With PET-OMat-S+D3(BJ) (machine-learned potential), we obtain for SbSeBr (Pnma) an average volume per atom of 28 Å3/atom.

Calculations on β-brass (CuZn) with DFT-r2SCAN yield an average volume per atom of 13 Å3/atom. In the lab, it shows a volume of 12.77 Å³/atom (diffraction).

With SevenNet-l3i5 (machine-learned potential), we obtain for Fe3CoPdNi (Cm) (-1.2% uniaxial strain along [001]) an average volume per atom of 12 Å3/atom.

Calculations on vanadium monoxide (VO) (Pm-3m) with MACE-MPA-0 (machine-learned potential) yield an average volume per atom of 12 Å3/atom. In the lab, VO (Fm-3m) shows a volume of 8.57 Å³/atom (diffraction).

Calculations on sodium tantalate (NaTaO3) (R3c) with DFT-PBEsol yield an average volume per atom of 12 Å3/atom. In the lab, NaTaO3 (Pnma) shows a volume of 12.54 Å³/atom (diffraction).

With PBE+D3(BJ), we obtain for Cl4HfI4Zr (P2) an average volume per atom of 34 Å3/atom.

With DFT-PBE, we obtain for K2NaCl3 (P-3m1) (P-3m1 order with 17% unlike pairs) an average volume per atom of 29 Å3/atom.

With DFT-PBE, we obtain for C2SiTa (Pm) (-2.25% uniaxial strain along [001]) an average volume per atom of 12 Å3/atom.

With DFT (LDA), we obtain for gamma-silicon nitride (Fd-3m) an average volume per atom of 8 Å3/atom. As measured, Si3N4 (P63/m) has a volume of 10.39 Å³/atom (200 K, diffraction).

With DFT-PBE, we obtain for AgAlSSe (R3m) (+1.5% biaxial strain in the (0001) plane) an average volume per atom of 25 Å3/atom.

With DFT-r2SCAN, we obtain for AsPSnZn (Pmm2) (+1% uniaxial strain along [010]) an average volume per atom of 24 Å3/atom.

Calculations on h-boron nitride (+3% uniaxial strain along [1-100]) with GFN1-xTB (tight binding) yield an average volume per atom of 9 Å3/atom. Experimentally, unstrained BN (P63/mmc) has a volume of 9.04 Å³/atom (diffraction).

With GFN1-xTB (tight binding), we obtain for α-tin (Fd-3m) an average volume per atom of 34 Å3/atom. Measurements on it find a volume of 34.19 Å³/atom (diffraction).

Calculations on MgO2Zn (Cm) with rigid-ion Morse (force field) yield an average volume per atom of 12 Å3/atom.

Calculations on HfS3SeSn (P3m1) with PBE+D3(BJ) yield an average volume per atom of 23 Å3/atom.

With rigid-ion Morse (force field), we obtain for TiSi2O6 (C222) (-1% uniaxial strain along [100]) an average volume per atom of 15 Å3/atom.